Q: What does PBEsol+DMFT give for L12 AlCo$_3$?
A: The calculated bandgap energy is 0.0 eV.

Q: What does HSE06 give for NbGa12 (Im-3)?
A: The calculated bandgap energy is 0.0 eV.

Task: estimate the SevenNet-0 (machine-learned potential) result for CsBe4As3 (P4/mmm).
Answer: compression modulus 41 GPa

Task: estimate the r²SCAN result for monoclinic SrGeP$_2$O$_8$ (C2/m) (biaxial ε$_∥$ = -2.4%, (001) plane).
Answer: cell volume per atom 12 Å³/atom
Measurements on unstrained SrGeP2O8 (C2/c) find a volume of 12.17 Å³/atom (293 K, diffraction).

Task: estimate the WC result for trigonal germanium diselenide (GeSe$_2$) (P3$_1$21).
Answer: cell volume per atom 27 Å³/atom

Q: What does TM give for orthorhombic WMo$_2$CrC$_4$ (Pmm2) (67% unlike-species pairs, Pmm2 ordering)?
A: The calculated bandgap energy is 0.0 eV.

Task: estimate the HISS result for cubic Ca$_6$Sc$_2$O (Fm$\bar{3}$m).
Answer: average DOS within approximately ±0.2 eV of the Fermi level 0.786 states/eV per atom, G$_{Hill}$ 12.55 GPa, polycrystalline Young's modulus (Hill) 33.00 GPa, second-order elastic constant C$_{11}$ 35.04 GPa, second-order elastic constant C$_{12}$ 27.10 GPa and second-order elastic constant C$_{44}$ 25.73 GPa

Task: estimate the PET-OMAD-S (machine-learned potential) result for tetragonal Ag$_5$Cu$_3$ (I4mm).
Answer: lowest ω$_{opt}$(Γ) (< 0 if imaginary) 85.29 cm-1

Task: estimate the rev-vdW-DF2 result for tetragonal FeGeO$_2$ (P4/nmm) (remark: not the ground state).
Answer: total magnetic moment per atom 0.8 μB/atom

Q: What does PET-OMAD-S (machine-learned potential) give for MoAs2 (C2/m) (+1.2% biaxial strain in the (001) plane)?
A: The strain-induced change in total energy is 3.524 meV atom⁻¹ and the mean biaxial stress (tension positive) is 2.803 GPa.

Task: estimate the r²SCAN result for orthorhombic Fe$_3$CoPtNi$_7$ (Pmmm).
Answer: total magnetic moment per atom 1.4 μB/atom

Q: What does HSE03 give for Co6Al5Ga3 (Pm)?
A: The average DOS within approximately ±0.4 eV of the Fermi level is 0.498 states/eV per atom.